DFT results

rVV10 gives the V_Au (q = 0) defect in Au (gold) (27 atoms/cell) (remark: doubtful) a density of electronic states g(E) within roughly 0.4 eV on either side of the Fermi level of 0.262 states/eV per atom.
DFT-LDA predicts that a (110)-oriented film of Si2N2O (disilicon dinitride oxide) (thickness ≈ 14 Å) has an EA of 3.27 eV.
DFT (PBE) predicts that vanadium substituting for zirconium in tetragonal HfZrSiGeO8 [#82] (1 of 4 replaced) has an a-axis lattice constant of 4.824 Å, a unit-cell parameter c of 10.51 Å, a doped-site bond distance d_avg, averaged over the 8 nearest neighbours of 2.136 Å and a volumetric strain based on volume per atom of -1.666 %.
r²SCAN+rVV10 gives the V_S (q = 0) defect (site 2 of 3) in trigonal TaMoS3Se [#156] (supercell size: 24 atoms, reference: pure elements) (remark: doubtful: it includes the strain energy of another functional's geometry) a defect formation enthalpy ΔHf of 3.46 eV.
PBE+D3(BJ) gives monoclinic argentic oxide (remark: doubtful: the gap is so narrow that the bands may be crossed or inverted) a calculated minimum direct band gap of 0.378 eV.
DFT (PBE) predicts that the monoclinic ordered PtSe0.5Te1.5 (010) surface [#8] (4.0 Å thick film) has a calculated VBM–CBM gap of 0.00 eV.
r2SCAN meta-GGA predicts that monoclinic HfTiSi6O16 [#5] (remark: doubtful: it includes the strain energy of another functional's geometry) has a ΔH_mix relative to TiSi3O8 (C2) and HfSi3O8 (C2) of -0.844 meV per atom.
r²SCAN+rVV10 gives the Se_Te (q = 0) defect (site 2 of 3) in trigonal W3MoSe5Te3 [#156] (supercell size: 36 atoms, reference: pure elements) (remark: doubtful: it includes the strain energy of another functional's geometry) a defect formation enthalpy ΔHf of -0.92 eV.
WC gives the trigonal InAlNSb (11-20) surface [#156] (5.8 Å thick film) (remark: doubtful) a work function of 4.70 eV.
DFT (PBEsol) predicts that the hexagonal intermetallic FeRu3 (0001) surface [#194] (6.2 Å thick film) (remark: doubtful) has a density of electronic states g(E) within roughly 0.2 eV on either side of the Fermi level of 1.134 states/eV per atom.
DFT (PBEsol) gives a (11-20) slab of trigonal MgHgZnS3 (magnesium mercury zinc sulfide) [#156] (7.9 Å thick film) an EA of 4.20 eV.
PBE+D3 gives a (100) slab of orthorhombic CuGaS2 (copper thiogallate) [#31] (3.8 Å thick film) an ionization potential of 5.18 eV.
r2SCAN meta-GGA predicts that monoclinic Hg7Se2Te5 [#8] has a crystallographic density Dx of 7.723 g/cm^3, a mean distance to the closest neighbouring atom of 2.763 Å, an a-axis lattice constant of 19.85 Å, a b lattice parameter of 4.583 Å, a unit-cell parameter c of 11.20 Å and a lattice angle β of the conventional cell of 111.8 degrees.
PBE+D3 predicts that the orthorhombic ordered Cs0.5Rb0.5O (100) surface [#44] (10.5 Å thick film) has a calculated minimum direct band gap of 0.903 eV.
DFT (PBE) gives the (100) surface of Cu3Sn [Pmmn] (4.3 Å film) a density of electronic states g(E) within roughly 0.2 eV on either side of the Fermi level of 0.441 states/eV per atom.
DFT-LDA predicts that the CrB-type calcium monosilicide (100) surface [#63] (9.0 Å thick film) has a density of electronic states g(E) within roughly 0.2 eV on either side of the Fermi level of 0.551 states/eV per atom.
In experiments on bulk CoTiO3 (R-3), the band gap is 2.28 eV. DFT (PBE) predicts that the ilmenite cobalt titanium trioxide (0001) surface (14.0 Å thick film) has a calculated VBM–CBM gap of 0.00 eV.
DFT (PBEsol) gives a (001)-oriented film of ZrC (zirconium(IV) carbide) (thickness ≈ 9 Å) a density of electronic states g(E) within roughly 0.2 eV on either side of the Fermi level of 0.177 states/eV per atom.
Experiment gives the (110) surface of AlSb (F-43m) an electron affinity of 3.65 eV (single crystal, (110) face, photoelectric threshold minus gap). PBEsol+D3 gives a (110) slab of AlSb (aluminium antimonide) (13.1 Å thick film) an EA of 4.31 eV.
DFT (PBE) predicts that the (110) surface of LaOF [F-43m] (4.1 Å film) has an ionization potential of 5.32 eV.
DFT (PBE) predicts that a sheet of Ta3PtS8 has a calculated VBM–CBM gap of 0.00 eV.
PBE+D3(BJ) gives Cl substituting for Se in PtSeTe [P3m1] (1 in 9) a density of electronic states g(E) within roughly 0.4 eV on either side of the Fermi level of 0.353 states/eV per atom.
MS2 predicts that the rhombohedral GaBSb2 (11-20) surface [#160] (6.1 Å thick film) has an ionization potential of 4.17 eV.
WC predicts that AgCu [R-3m] has a density of electronic states g(E) within roughly 0.2 eV on either side of the Fermi level of 0.277 states/eV per atom and a Fermi velocity averaged over the Fermi surface of 12.63 10⁵ m/s.
DFT (PBEsol) gives the Au_Mg defect (site 3 of 3) in orthorhombic Mg5ZnO6 (magnesium zinc oxide) [#65] (1 of 20 replaced) a total spin moment per cell of 1 μ_B and a highest spin moment of any atom of 0.488 μ_B.
r2SCAN meta-GGA predicts that tetragonal intermetallic Fe2Co3Ni3 [#115] has a density of electronic states g(E) within roughly 0.4 eV on either side of the Fermi level of 0.667 states/eV per atom, a spin polarization ratio near the Fermi energy of -58.19 % and a highest spin moment of any atom of 3.011 μ_B.
As measured, the (0001) surface of Ru (P63/mmc) has a work function of 5.4 eV ((0001) face). r²SCAN+rVV10 predicts that the (0001) surface of hcp Ru [P63/mmc] (17.2 Å film) has a work function of 5.09 eV.
PET-MAD-S 1.6 (machine-learned potential) gives monoclinic Ga3AlN3P [#8] a bulk modulus B0 of 154 GPa.
optB88-vdW gives trigonal TiZr2N3 (titanium zirconium nitride) [#164] a density of electronic states g(E) within roughly 0.4 eV on either side of the Fermi level of 0.367 states/eV per atom.
DFT (PBEsol) gives the N_C defect (site 3 of 3) in rhombohedral WTi4C5 (tungsten titanium carbide) [#166] (20% N substitution) a density of electronic states g(E) within roughly 0.4 eV on either side of the Fermi level of 0.313 states/eV per atom.
r2SCAN meta-GGA predicts that the V_Bi (q = 0) defect in β-bismuth tetratitanate (supercell size: 34 atoms, reference: pure elements) (remark: doubtful: it includes the strain energy of another functional's geometry) has a defect formation enthalpy ΔHf of 6.82 eV.
DFT (PBE) gives a neutral Hf vacancy in HfZrC2 [P4/mmm] (32-atom cell, from the pure elements) a defect formation enthalpy ΔHf of 9.04 eV.